Formula	Symmetry	System	Functional	Result	observed
Mg3Zn4S3Se4	Imm2	-	DFT (PBEsol)	cell length a 3.987 Å; lattice constant b 3.987 Å; lattice parameter c 39.57 Å	-
trigonal RuVTiC	P-3m1, #164	B substituting for C (next to 6 Ti), 1 in 8	DFT (PBEsol)	cell length a 2.895 Å; lattice parameter c 12.95 Å; ⟨d⟩ from the doped site to its 6 NNs 2.123 Å; volumetric strain based on volume per atom 0.580 %	-
ScNi2	Fd-3m	Lu substituting for Sc, 1 in 8	DFT (PBE)	cell length a 6.940 Å; ⟨d⟩ from the doped site to its 16 NNs 2.931 Å; volumetric strain based on volume per atom 0.960 %	-
rhombohedral ZnGeN2	R-3m, #166	-	r2SCAN meta-GGA	cell length a 2.957 Å; lattice parameter c 15.09 Å	-
hexagonal PbTaSe2	P-6m2, #187	-	DFT-LDA	cell length a 3.389 Å; lattice parameter c 9.263 Å; ρ_calc 9.842 g cm⁻³; mean nearest-neighbour distance 2.665 Å; shortest interatomic distance 2.559 Å	a = 3.44, c = 9.35 Å (diffraction)
tetragonal ordered Hf0.25Zr0.75O2	I-42m, #121	-	DFT (PBEsol)	cell length a 5.061 Å; lattice parameter c 10.33 Å	-
Cd5Zn2SSe6	R3m	-	r2SCAN meta-GGA	cell length a 4.207 Å; lattice parameter c 72.75 Å	-
Ti2SiGe	P21/m	Ta substituting for Ti (site 1 of 4), 1 in 16	DFT (PBEsol)	cell length a 5.025 Å; lattice constant b 3.639 Å; lattice parameter c 13.41 Å; ⟨d⟩ from the doped site to its 7 NNs 2.638 Å; volumetric strain based on volume per atom 0.179 %	-
HfWN2	P-6m2	-	r2SCAN meta-GGA	cell length a 2.931 Å; lattice parameter c 5.891 Å	-
yavapaiite-type SnBaP2O8	-	-	r2SCAN meta-GGA	cell length a 8.216 Å; lattice constant b 5.261 Å; lattice parameter c 7.913 Å	a = 8.214, b = 5.246, c = 7.894 Å (single crystal, single-crystal X-ray diffraction, on the paper's own axes)
cubic SnTiSrBaO6	F-43m, #216	Mg substituting for Sr, 1 in 4	DFT (PBEsol)	cell length a 8.045 Å; ⟨d⟩ from the doped site to its 12 NNs 2.769 Å; volumetric strain based on volume per atom 0.111 %	-
4H-ZnS	-	-	DFT (PBE)	cell length a 3.846 Å; lattice parameter c 12.59 Å	a = 3.82, c = 12.48 Å (4H)
rhombohedral ordered PbS0.5Se0.5	R-3m, #166	-	DFT (PBE)	cell length a 4.321 Å; lattice parameter c 21.17 Å; ρ_calc 7.644 g cm⁻³; mean nearest-neighbour distance 3.037 Å; shortest interatomic distance 3.017 Å	-
AlN	R-3m	under +0.8% of biaxial strain in the (111) plane	DFT (PBEsol)	cell length a 2.875 Å; lattice parameter c 7.000 Å	-
monoclinic ordered Cd0.2Zn0.8Se	Cm, #8	-	r2SCAN meta-GGA	cell length a 7.036 Å; lattice constant b 4.062 Å; lattice parameter c 16.87 Å	-
tetragonal GaLi2PTe	P4/mmm, #123	-	DFT (PBEsol)	cell length a 3.567 Å; lattice parameter c 7.684 Å; ρ_calc 4.112 g cm⁻³; mean nearest-neighbour distance 2.545 Å; shortest interatomic distance 2.439 Å	-